Simulation summary

In4Ga2Se5S (P3m1), -1.2% uniaxial strain along [1-100] | HSE06+D3 (remark: doubtful: the cell may not be fully relaxed) | lattice parameter c 25.23 Å | mean ε_trans 0.272 %
NbV2Si (Ama2), +1% biaxial strain in the (100) plane | DFT-r2SCAN | unit-cell edge length a 4.842 Å | lattice parameter b 6.876 Å | lattice parameter c 6.863 Å | D_calc 6.479 g/cm³ | ⟨dNN⟩ 2.467 Å | d_min(V–first shell) 2.381 Å
AgBC4N4 (P-43m), uniaxial strain ε = -1.6% along [001] | DFT (LDA) | conduction-band effective mass 2.89 m0
NaGaGeO4 (I-4) | MACE-MPA-0 (machine-learned potential) | lowest optical-branch frequency at the BZ center (negative for an imaginary mode) 118.0 1/cm
LaTaN2O (Fmmm), Fmmm symmetry prior to relaxation | DFT-PBEsol | strong optical absorption onset E_onset at 10 μm⁻¹ 1.485 eV | reflectance (589 nm) 33.45 % | real part of the complex refractive index at 589 nm 3.488 | extinction coefficient κ (λ = 589 nm) 0.907 | real part of the complex refractive index at 193 nm 2.417 | extinction coefficient κ (λ = 193 nm) 1.255
VW3Se7Te (P3m1) | SevenNet-0 (machine-learned potential) (remark: doubtful: it includes the strain energy of another functional's geometry) | ΔEf -0.58 eV/atom
Ag4TeF2 (I4/mmm) | HLE17 | hole eff. mass (directional harmonic avg.) 1.318 m0
MnFeIr2Co2In2 (I222) | DFT-r2SCAN | cell volume per atom 14.6 Å3/atom
Al4CO4 (Cmc21), -0.5% uniaxial strain along [100] | DFT-HSE06 | d_max from C to its first coordination shell 1.953 Å | mean ε_trans 0.177 %
Zn3PbTe4 (P-43m) | MACE-MPA-0 (machine-learned potential) | cell volume per atom 34.5 Å3/atom
SrZnO2 (R-3m), under biaxial strain of +2% in the (10-10) plane | DFT-r2SCAN | cell volume per atom 19.2 Å3/atom [measured: unstrained SrZnO2 (Pnma): volume 13.90 Å³/atom (diffraction)]
ZrTiSe3Te (Cm), under biaxial strain of -1% in the (100) plane | DFT-HSE06 | calculated Eg 0.00 eV
wurtzite SiGe (P63mc) | TPSS | calculated Eg^dir 0.593 eV
WV2CN2 (Fmmm), at the lattice parameters of CrV2CN2 | PBEsol+DMFT | highest long-lived on-site d-electron moment in the paramagnetic (PM) phase 0.427 μ_B | largest instantaneous d-shell magnetic moment 1.784 μ_B | QP mass enhancement 1.468
Ba4Co (Pm-3m) | DFT-HSE06 (remark: without LO-TO splitting) | highest Γ-point phonon frequency 98 1/cm
Sc2IrNi2Pt (C2/c) | HISS | average DOS within approximately ±0.4 eV of the Fermi level 0.548 states/eV per atom
L12 TiCo3 (Pm-3m), +1.6% uniaxial strain along [111] | DFT-r2SCAN (remark: doubtful) | cell volume per atom 11.6 Å3/atom [measured: unstrained TiCo3 (Pm-3m): volume 11.38 Å³/atom (diffraction)]
In2Al4N3P3 (P3m1), on the lattice of In2Al4N3As3 | DFT-r2SCAN | ⟨dNN⟩ 2.145 Å | average distance from the P site to the atoms in its nearest-neighbour shell 2.373 Å
Ni2Fe (P2/m) | DFT-PBEsol | calculated Eg 0.00 eV
Co7Sn (Fm-3m) | WC | magnetization M 1.27 μ_B/atom
Zr3S3Se2Te (P3m1) | r2SCAN+D3(BJ) | average DOS within approximately ±0.2 eV of the Fermi level 0.187 states/eV per atom
MnTiSb2 (P-3m1), at the lattice parameters of MnHfSb2 | HSE12 | calculated Eg 0.00 eV
Pd2Pt6In (Imm2) | PET-MAD-S 1.6 (machine-learned potential) | cell volume per atom 15.6 Å3/atom
Ca2Mg5Si3 (P4mm) | DFT-PBEsol | reflectance (589 nm) 57.29 % | real part of the complex refractive index at 589 nm 3.665 | extinction coefficient κ (λ = 589 nm) 3.545 | real part of the complex refractive index at 193 nm 0.511 | extinction coefficient κ (λ = 193 nm) 1.864